Calculated properties

polar orthorhombic (Pca21) ZrO2 with Sc on 6.25% of the cation sites and compensating vacancies on 1.56% of the O sites, (001) film at +1% biaxial strain, one quasi-random Zr30Sc2O63 cell, uniform polarization reversal through the tetragonal structure | DFT-PBEsol (remark: the same calculation in r2SCAN+rVV10 missed its lab check; real films switch at far lower fields) | theoretical intrinsic coercivity from the steepest slope of the polarization-reversal path, forward: 8.6 MV/cm | backward intrinsic coercive field (maximum-slope estimate from the switching path): 7.9 MV/cm
the reaction Al(N(CH3)2)2(acac)* → Al(N(CH3)2)(acac)* + N(CH3)2* on Al/Ni-terminated NiAl(110), acac: acetylacetonate | r2SCAN+rVV10//rev-vdW-DF2 (remark: this method puts whole depositions too far uphill) | reaction energy for separately adsorbed reactants and products: -0.17 eV
NH2_ads + O_ads → NH_ads + OH_ads over PtSi(011) with Si termination (cell axes b < a < c) | RPBE//rev-vdW-DF2 (remark: the surface itself rearranges) | transition-state energy relative to the separately adsorbed reactants: 0.46 eV
Sc-substituted m-phase HfO2 (P21/c) with a Sc cation fraction of 6.25% and a compensating O-vacancy fraction of 1.56%, zero stress, one Hf30Sc2O63 special quasirandom structure (SQS) | DFT-HSE06 | mean static k value at fixed strain: 16.8 | smallest principal value of εr^S (static): 14.4 | second-largest principal static permittivity at constant strain: 17.3 | highest principal static relative permittivity at constant strain: 18.7
(111)-oriented bixbyite In2O3 with a bare surface, Mo atom (in ClMoO2; bonded to 2 O and Cl, and to O of the surface) of reacted MoO2Cl2 (split into ClMoO2 (on In and O) and Cl (on In)), areal coverage of 0.56 per square nanometer | HSE06 ΔSCF on r2SCAN+rVV10 geometries (remark: its lab check passed, but had no case like this; its calibration, in a metal, may not carry over; other products may be lower; less sure, as electrons probably drifted into a level that the hole pulls down; functionals disagree widely; less sure for a transition metal in a compound) | molybdenum 3d5/2 ionisation energy referred to the adsorbate-free surface's vacuum level after calibration against a single measured line: 238.62 eV
clean Mo(110), MoCl5 adsorbed on a full inhibitor layer of ethanol (bound by EtOH → C2H5O* + ½ H2; 5.9 per nm²), 1.54 nm² supercell | rev-vdW-DF2//r2SCAN+rVV10 (remark: not checked against measurements; the adsorbed precursor is ionized, so this holds only at about one per cell) | ΔE_ads for the molecularly adsorbed state (negative = stable): -2.12 eV
clean Ru(0001), full inhibitor layer of 1-octanethiol (bound by OctSH → C8H17S* + ½ H2), 5.7 molecules per nm² in a 1.57 nm² surface cell | optB88-vdW//r2SCAN+rVV10 (remark: r2SCAN+rVV10 missed its lab check on layers' densities and losses) | average reaction energy per molecule: -2.73 eV | ΔE_rxn for re-adsorbing the most weakly bound molecule: -3.12 eV
amorphous phase of In-Ga-Zn-O with 2:1:2 cation stoichiometry, In atom (bonded to 6 O; 3.74 Å from the defect) at interstitial H (charge -1; as a hydroxyl; nearest metals Ga at 2.4 Å, Zn at 2.4 Å, Zn at 2.6 Å, Zn at 2.7 Å and Zn at 2.9 Å) | DFT-r2SCAN (remark: not checked against measurements; a learned potential made the glass; metals trap two of the electrons, and in HSE06 such forms are almost never as stable as charge +1; includes a lasting rearrangement of the glass; without the cell's charged background, about 0.2 eV higher per unit of positive charge; with the core hole its sign may differ) | initial-state chemical shift of the In 1s binding energy from its mean in the defect-free film: 0.03 eV | initial-state In 1s core-level binding energy shift relative to the same atom in the defect-free structure: 0.03 eV
the gas-phase dissociative electron attachment e⁻ + CS → C⁻ + S | B2GP-PLYP-D3(BJ)//ωB97X-D3(BJ) (remark: not checked against measurements) | thermodynamic energy threshold E_thr at 0 K: 5.99 eV
zirconium oxide (Zr3O) (space group P6_322) | DFT-r2SCAN | lattice parameter along the a axis: 5.651 Å | c-axis lattice parameter: 5.196 Å; vs measured: Zr3O (P6322): a = 5.617, c = 5.185 Å (powder, doped, neutron diffraction)
Rh self-diffusion along the coincidence interface of Rh(111) with Ti-terminated TiN(111), 16:13 coincidence cell, rotation angle 13.9°, TiN strained by -0.4% and -0.4% | DFT-PBEsol (remark: the same calculation in r2SCAN missed its lab check; an idealized interface) | Ea along [-101], with any defect formation energy included: 3.46 eV | Ea along [1-21], with any defect formation energy included: 3.46 eV | change in diffusion activation energy from bulk to boundary (direction of lowest activation energy): -0.62 eV
InGaZnO4 (IGZO) (space group P2/m), Hg on the Ga site, ordered cation arrangement, most stable geometry at each charge q | DFT-r2SCAN (remark: not checked against measurements) | lowest eigenvalue of the elastic dipole tensor in charge state -1, with the Fermi level at the VBM (positive for lattice expansion): 10.8 eV | intermediate principal double-force moment of the defect (elastic dipole, positive = expansive), charge -1, Fermi level at the top of the valence band: 13.9 eV | largest eigenvalue of the defect force-dipole tensor at charge -1, with the Fermi level at the valence band edge (positive when the defect expands the lattice): 16.8 eV
the second intermediate in the aqueous cleavage of the Si-Si bond of Si(SiH3)2(OH)-SiH3 (a cluster model of silicon) by H2F3⁻, 3 further explicit waters, etchant at 1 mol/L, associative path; at this point: with the bond broken and a new group on the center | B3LYP-D4/C-PCM | interatomic distance r(Si-Si) for the bond to the departing group: 4.125 Å | new-bond length d(Si–F): 1.644 Å | ∠(new ligand–central atom–leaving group): 100 °
amorphous oxide of Ga and Zn in the atomic ratio 1:2, O atom (bonded to 1 Ga and 2 Zn; to 1 Ga and 3 Zn without the defect; 2.76 Å from the defect) at interstitial H (charge -1; as a hydroxyl; nearest metals Ga at 2.4 Å, Zn at 2.5 Å, Zn at 2.5 Å, Zn at 2.6 Å and Zn at 3.0 Å) | DFT-r2SCAN (remark: such values missed their lab check; a learned potential made the glass; it may ionize in a larger cell; metals trap two of the electrons, and in HSE06 such forms are almost never as stable as charge +1) | ¹⁷O C_Q: 3.81 MHz | ηQ: 0.25
ZnEt2 adsorbed on bare α-Al2O3(0001), coverage 0.73 per nm², intact | r2SCAN+rVV10 (remark: at best metastable, as a reacted form is lower in r2SCAN+rVV10) | surface preparation energy (distortion to the adsorption geometry): 0.95 eV | adsorbate strain energy (distortion/interaction analysis): 1.39 eV | interaction energy of the deformed adsorbate and surface: -4.54 eV | change in nonlocal dispersion energy on adsorption: -0.48 eV
β-ZrF4(100), reaction Zr(NH2)* + 3 F* → Zr vacancy + ZrF3(NH2)(g) at a top Zr atom (originally bonded to 6 F), 1.54 nm² cell | r2SCAN+rVV10 (remark: not checked against measurements) | E_des of the etch product: 3.83 eV
ZrSi (space group Cmcm), jump of one host Si atom into a neighboring Si vacancy, 3.76 Å jump with fractional vector 0, 0, -1 | LAK + a wind-force scattering model (remark: the same calculation in r2SCAN missed its lab check; its sign is often wrong in transition metals) | wind effective charge–resistivity product K for current along the hop direction (negative if the atom is pushed with the electrons): 221 uOhm cm
Ir(cyclo[CH2CH2CHCHCH2CHCHCH]) adsorbed on Al/Ir-terminated IrAl(110) | rev-vdW-DF2 | minimum adsorbate–surface Ir–Al distance: 2.47 Å | shortest bond from adsorbate Ir to surface Ir: 2.67 Å | longest intra-adsorbate Ir-C bond length: 2.29 Å | longest carbon-carbon bond length in the adsorbate: 1.53 Å
interstitial O in amorphous Ga-Zn oxide (Ga:Zn = 1:5), charge -1, with O bonded to Zn at 1.89 Å, Zn at 2.04 Å, Zn at 2.05 Å, Zn at 2.26 Å | DFT-r2SCAN (remark: a learned potential made the glass) | Bader charge of that O: -1.15 e
SiClCH2CHCH2 adsorbed on CoSi(100) exposing both Co and Si atoms | r2SCAN+rVV10//rev-vdW-DF2 (remark: the same calculation in rev-vdW-DF2 missed its lab check; the slab's lower magnetic state isn't used) | ΔE_form (ref. CH4(g), SiH4(g), HCl(g), H2(g)): 0.14 eV
cubic (B1) Al0.75Sc0.25N with 6.25% Mg on the cation sublattice and 2.08% compensating vacancies on the N sublattice, zero stress, one Al33Sc12Mg3N47 special quasirandom structure (SQS) | DFT-r2SCAN (remark: not checked against measurements) | unit-cell edge length a: 4.197 Å
gas-phase reaction Co(CO)⁺ → Co + CO⁺ | ωB97M-V//ωB97X-D3(BJ) (remark: not checked against measurements) | dissociation energy (T = 0 K): 8.60 eV
Ni at the coincidence interface of Ru(0001) with Ti-terminated TiN(111), one solute atom per 1.01 nm², matched at 16:13 surface cells, rotated by 13.9°, TiN strained by 0.3% and 0.3% | DFT-r2SCAN (remark: not checked against measurements; an idealized interface, with no sites tried inside the TiN) | solute segregation energy to the lowest-energy site from a substitutional site in bulk Ru (negative if bound): -0.58 eV
Ta2Si (ditantalum silicide) (space group I4/mcm), Si vacancy defect | PBEsol + transition-state theory with r2SCAN vibrations (remark: the same calculation in r2SCAN missed its lab check on diffusion in compounds; a lower path may exist) | log10 of the defect diffusivity in the basal plane in cm²/s at 300 °C: -59.2
gaseous AlMe2(CH2SiMe3), name: dimethyl(trimethylsilylmethyl)aluminium | ωB97M-V//ωB97X-D3(BJ) | vertical ionization energy: 9.06 eV | first adiabatic ionization energy: 8.21 eV
the reaction W(OH)* + H* → W* + H2O* on Si-terminated tetragonal WSi2(112) | RPBE//rev-vdW-DF2 (remark: the saddle is only one stage's, and another may be higher; DFT didn't follow the whole path) | transition-state energy relative to the separately adsorbed reactants: 2.59 eV
homogeneous gas reaction MoO2F2 + BCl3 → MoO(BCl2O)ClF2 (addition route) | PW6B95-D3(BJ)//ωB97X-D3(BJ) (remark: not checked against measurements; a lower saddle may exist) | activation enthalpy at 298 K relative to the separated reactants on the singlet surface: 12.7 kJ mol⁻¹
gas-phase reaction YCp3 + H2O → YCp2(OH) + CpH | r2SCAN-D4//PBE0-D3(BJ) (remark: not checked against measurements) | ΔH(298 K) of reaction: 19.3 kJ mol⁻¹
bilayer of a-SiO2 on top of a-InGaZnO4, mean line of the regular In atoms inside the amorphous InGaZnO4 in a stack | r2SCAN ΔSCF on HSE06 geometries (remark: one small model of the interface) | In 3d core-level shift vs. InCl3 gas (solid BE from the a-InGaZnO4 VBM, gas BE from the vacuum level): -10.46 eV
a single Pt adatom at a close-packed step of Cu(100) | RPBE (remark: the same calculation in r2SCAN+rVV10 missed its lab check on barriers) | hop barrier on the terrace at the top of the step: 0.913 eV | activation energy for adatom hopping along the foot of the step: 0.439 eV | step-descent barrier by hopping, from the upper step edge: 1.321 eV | Ehrlich-Schwoebel (ES) barrier, hopping mechanism, as descent saddle minus terrace saddle: 0.389 eV | step-down diffusion barrier via atomic exchange, relative to the upper-edge site: 0.558 eV | Ehrlich-Schwoebel (ES) barrier, exchange mechanism, as descent saddle minus terrace saddle: -0.373 eV
a-HfO2 (6.7 OH/nm²), tricarbonyl(trimethylenemethane)ruthenium adsorbed on a full inhibitor layer of butylphosphonic acid (bound by BuPO3H2 + OH* → PC4H10O3* + H2O; 3.3 per nm²), 1.19 nm² supercell | transition-state theory on rev-vdW-DF2//r2SCAN+rVV10 (remark: not checked against measurements; one patch of a glass that a learned potential made; with estimated vibrations) | log10 of the molecular desorption rate constant in s⁻¹ at 150 °C: 12.6
a-Y2Si2O7, reaction Si-O + H2O → Si-OH + H-O of one molecule with one Si-O bond, at one 1.64 Å bond picked as typical, with the attacked Si bonded to 4 O, and the leaving O to 1 Si and 2 Y at angles of 97° and 124° to the bond, with the molecule beside it, before it reacts | r2SCAN+rVV10 (remark: a learned potential made the glass; other bonds change too) | Bader charge on the attacked Si atom: 3.22 e | q_Bader(leaving O): -1.54 e | partial charge (Bader) on the molecule's O: -1.34 e | Bader charge of the transferred hydrogen: 0.67 e